compound	symmetry	functional	remark	result	experiment
Mg3N2	Ia-3	DFT-r2SCAN	-	band gap's slope at 300 K (by vibrations at a fixed lattice) -0.35 meV/K; band gap's zero point shift (by vibrations at a fixed lattice) -282 meV; band gap's shift at 300 K (by vibrations at a fixed lattice) -332 meV	-
alpha-AgGaO2	-	DFT-r2SCAN	-	band gap's slope at 300 K (by thermal expansion) -0.07 meV/K; band gap's zero point shift (by thermal expansion) -27 meV; band gap's shift at 300 K (by thermal expansion) -37 meV	-
Mg6SeS5	C2/m	DFT-r2SCAN	-	band gap's slope at 300 K (by thermal expansion) -0.13 meV/K; band gap's zero point shift (by thermal expansion) -21 meV; band gap's shift at 300 K (by thermal expansion) -45 meV	-
rock-salt PbTe	Fm-3m	DFT-r2SCAN	-	band gap's slope at 300 K 0.03 meV/K; band gap's zero point shift -14 meV; band gap's shift at 300 K -4 meV; band gap's change from 0 to 300 K 10 meV; mean electronic permittivity 23.50	electronic permittivity 33.4 (5e+17 carriers per cm³, 300 K, p-type)
TmAcW2N6	C2/c	DFT-r2SCAN	4f levels left out	band gap's slope at 300 K (by vibrations at a fixed lattice) -0.49 meV/K; band gap's zero point shift (by vibrations at a fixed lattice) -290 meV; band gap's shift at 300 K (by vibrations at a fixed lattice) -383 meV	-
zincblende CdSe	-	DFT-r2SCAN	-	band gap's slope at 300 K (by thermal expansion) -0.02 meV/K; band gap's zero point shift (by thermal expansion) -7 meV; band gap's shift at 300 K (by thermal expansion) -8 meV	-
Sr3SiO	Pnma	DFT-r2SCAN	-	band gap's slope at 300 K 0.13 meV/K; band gap's zero point shift -23 meV; band gap's shift at 300 K 17 meV; band gap's change from 0 to 300 K 40 meV; mean electronic permittivity 11.40	-
ordered Mg0.5Cd0.5O	R-3m	DFT-r2SCAN	-	band gap's slope at 300 K (by thermal expansion) -0.18 meV/K; band gap's zero point shift (by thermal expansion) -41 meV; band gap's shift at 300 K (by thermal expansion) -71 meV	-
hexagonal InGaO3	P63/mmc	DFT-r2SCAN	-	band gap's slope at 300 K (by vibrations at a fixed lattice) -0.65 meV/K; band gap's zero point shift (by vibrations at a fixed lattice) -378 meV; band gap's shift at 300 K (by vibrations at a fixed lattice) -479 meV	-
Y2SiO5	P21/c	DFT-r2SCAN	-	band gap's slope at 300 K -1.00 meV/K; band gap's zero point shift -694 meV; band gap's shift at 300 K -849 meV; band gap's change from 0 to 300 K -155 meV; mean electronic permittivity 3.50	Y2SiO5 (C2/c): electronic permittivity 3.16 (greatest principal value, infrared generalized ellipsometry)